{"formula": "barium yttrium indium telluride (Ba2YInTe5)", "sg": "Cmc2_1", "xc": "HSE06", "computed least direct gap [eV]": 1.40, "experiment": "band gap = 1.36 eV (powder, diffuse reflectance)"}
{"formula": "intermetallic GdPd", "sg": "Cmcm", "xc": "r2SCAN", "remark": "the magnetic order is undecided", "net magnetic moment [μB/atom]": 3.7}
{"formula": "silver telluride (AgTe5)", "sg": "Cmcm", "xc": "r2SCAN", "volume [Å³/atom]": 30}
{"formula": "strontium gallium arsenide (SrGa2As2)", "sg": "P2/m", "xc": "r²SCAN+rVV10", "density [g/cm³]": 5.20, "energy above competing phases [meV/atom]": -24, "cohesive energy [eV/atom]": 3.61, "experiment": "density = 5.175 g/cm³ (monoclinic, 200 K, X-ray density)"}
{"formula": "barium magnesium oxide (BaMg2O3)", "sg": "Immm", "case": "Cu interstitial (Cu_i)", "xc": "r²SCAN, against HSE06's band edges", "defect's donor level, below the conduction-band bottom [eV]": 0.50, "defect's deepest level, from the nearer band edge [eV]": 0.50}
{"formula": "magnesium zirconium titanium oxide (Mg4ZrTi5O16)", "sg": "P1", "xc": "r2SCAN", "net magnetic moment [μB/atom]": 0.0}
{"formula": "SrZnGe2", "sg": "Cmcm", "xc": "r2SCAN", "net magnetic moment [μB/atom]": 0.0}
{"formula": "RbAgSn3", "sg": "I4mm", "xc": "r²SCAN+rVV10", "volume [Å³/atom]": 29}
{"formula": "copper titanium sulfide (Cu2TiS4)", "sg": "Imma", "xc": "r2SCAN", "density [g/cm³]": 4.05, "energy above competing phases [meV/atom]": 46, "cohesive energy [eV/atom]": 4.22, "states at Fermi level [per eV per atom]": 0.18}
{"formula": "YZr2N3", "sg": "I4/mmm", "xc": "PBEsol", "net magnetic moment [μB/atom]": 0.0}
{"formula": "strontium bismuth oxide (SrBi2O6)", "sg": "P-31m", "xc": "r²SCAN for the defects, against the other code's G0W0 band edges", "p-type doping limit above G0W0's valence-band top [eV]": 2.11, "n-type doping limit below G0W0's conduction-band bottom [eV]": -0.96}
{"formula": "Li2PoBr6", "sg": "P-31m", "xc": "r²SCAN+rVV10", "formation energy [eV/atom]": -1.1}
{"formula": "intermetallic Y3Pd2Ag3(011)", "sg": "Cmcm", "xc": "r²SCAN+rVV10", "work function [eV]": 3.9}
{"formula": "intermetallic Ru2Be2Al(001)", "sg": "I4/mmm", "case": "sites: 2", "xc": "the study of adsorption in the RPA (on RPBE's orbitals and structures)", "energy of CO on one atom less that at its best other site, in the RPA [eV]": -0.44}
{"formula": "copper niobium oxide (Cu3Nb2O8)", "sg": "P-1", "case": "(112)-oriented surface", "xc": "r2SCAN", "surface energy [J/m2]": 0.8}
{"formula": "HfNbGe", "sg": "I4/mmm", "case": "(001) surface", "xc": "r2SCAN", "surface energy [J/m2]": 1.9}
{"formula": "tantalum molybdenum boride (TaMoB)", "sg": "P4/mbm", "xc": "r2SCAN", "bulk modulus [GPa]": 276}
{"formula": "CaHfPt", "sg": "P4/nmm", "xc": "r2SCAN", "formation energy [eV/atom]": -0.8}
{"formula": "AgZn2InPo4", "sg": "I-42m", "xc": "r2SCAN", "net magnetic moment [μB/atom]": 0.0}
{"formula": "strontium calcium oxide (SrCa2O3)", "sg": "P-3m1", "xc": "HSE06", "computed least direct gap [eV]": 5.32, "computed band gap with spin-orbit coupling [eV]": 5.00, "density [g/cm³]": 4.02, "energy above competing phases [meV/atom]": 24}
{"formula": "Ti2SiAs3(112)", "sg": "P-4m2", "xc": "r2SCAN", "work function [eV]": 4.6}
{"formula": "scandium tin antimonide (Sc8SnSb5)", "sg": "I-4", "xc": "r²SCAN+rVV10", "volume [Å³/atom]": 23}
{"formula": "BiSb3Te3S3", "sg": "Cm", "xc": "r²SCAN+rVV10", "exfoliation energy [meV/Å²]": 18.4, "depth of a free layer's highest filled level below the vacuum's [eV]": 5.449, "net moment of a free layer [μB per nm²]": 0, "computed excess of a free layer's least direct gap over its band gap [eV]": 0.20, "computed excess of a free layer's band gap over the crystal's [eV]": 0.69}
{"formula": "intermetallic HfPt2Cu(001)", "sg": "Pmmn", "xc": "learned potential, on a structure that it relaxed and DFT didn't", "adsorption energy of CO by a learned potential, on a structure that it relaxed and DFT didn't [eV]": -0.751}
{"formula": "KNbO3", "sg": "Amm2", "xc": "r²SCAN+rVV10", "density [g/cm³]": 4.65, "energy above competing phases [meV/atom]": -90, "cohesive energy [eV/atom]": 6.08, "experiment": "density = 4.617 g/cm³ (orthorhombic)"}
{"formula": "intermetallic ZrPtCd", "sg": "P6_3/mmc", "xc": "r2SCAN", "density [g/cm³]": 11.65, "energy above competing phases [meV/atom]": 1, "cohesive energy [eV/atom]": 4.95, "states at Fermi level [per eV per atom]": 0.48}
{"formula": "6H-SiC", "case": "Cr-for-Si substitution (CrSi)", "xc": "r²SCAN, against HSE06's band edges", "defect's donor level, below the conduction-band bottom [eV]": 2.39, "defect's acceptor level, above the valence-band top [eV]": 2.64, "defect's deepest level, from the nearer band edge [eV]": 0.52, "peak of the defect's emission [eV]": 2.02, "defect's classical barrier to capture [eV]": 2.74}
{"formula": "thallium niobium oxide (Tl3NbO4)", "sg": "Imm2", "xc": "r2SCAN", "volume [Å³/atom]": 21}
{"formula": "HfBeSi", "sg": "P63/mmc", "case": "neutral Hf vacancy", "xc": "r2SCAN", "change of the net moment by a vacancy [μB]": 0.00}
{"formula": "Nb5Se2S2", "sg": "C2/m", "case": "pair: S Se", "xc": "a learned potential", "cost of the cheapest exchange of two atoms by a learned potential, in cells that it relaxed and DFT didn't [eV]": 0.15, "height of the lowest other order in the smallest cells, or in any if it lies clearly below the crystal, by a learned potential, in cells that it relaxed and DFT didn't [meV per atom]": 11}
{"formula": "titanium zinc oxide (Ti3ZnO)", "sg": "Cmcm", "xc": "r²SCAN+rVV10", "shear modulus [GPa]": 101, "Young's modulus [GPa]": 250}
{"formula": "YPS", "sg": "Pnma", "xc": "r²SCAN+rVV10", "volume [Å³/atom]": 20}